Computed values

[GFN1-xTB (tight binding)] SnSi₅C₆ in P3m1 (remark: without LO-TO splitting): highest phonon wavenumber at q = 0 (without LO–TO splitting) = 881 1/cm
[DFT (PBEsol)] ordered Ga₀.₅Sc₀.₅N in P3m1 (remark: without LO-TO splitting): highest phonon wavenumber at q = 0 (without LO–TO splitting) = 618 1/cm
[DFT (PBEsol)] W₃AlC₂ in P6₃/mmc (remark: without LO-TO splitting): highest phonon wavenumber at q = 0 (without LO–TO splitting) = 665 1/cm
[DFT (PBE)] CrMoN2 in P-3m1 (remark: doubtful; without LO-TO splitting): highest phonon wavenumber at q = 0 (without LO–TO splitting) = 618 1/cm
[PET-OMAD-S (machine-learned potential)] InGaAlP3 in Imm2 (remark: without LO-TO splitting): highest phonon wavenumber at q = 0 (without LO–TO splitting) = 422 1/cm
[GFN1-xTB (tight binding)] ordered Sn₀.₂Si₀.₈C in P3m1, (112̄0) plane strained biaxially by +1.5%, remaining dimensions unchanged (remark: without LO-TO splitting): highest phonon wavenumber at q = 0 (without LO–TO splitting) = 823 1/cm
[PBE+D3] β-indium(II) selenide, (0001) plane strained biaxially by -0.8% (remark: without LO-TO splitting): highest phonon wavenumber at q = 0 (without LO–TO splitting) = 230 1/cm [lab value: unstrained InSe (P63/mmc): highest zone-centre phonon = 227 cm⁻¹ (micro-Raman at room temperature)]
[DFT (PBE)] HfTaC2 in P4/mmm (remark: without LO-TO splitting): highest phonon wavenumber at q = 0 (without LO–TO splitting) = 628 1/cm